DFT results

compound, space group, system, functional, volume [Å³ per atom], experimental value
Pb4Ga4GeS12, "P-421c, no. 114", biaxially strained by +3.6% in the (001) plane, HSE, 25.8, "unstrained Pb4Ga4GeS12 (P-421c): volume 23.43 Å³/atom (293 K, diffraction)"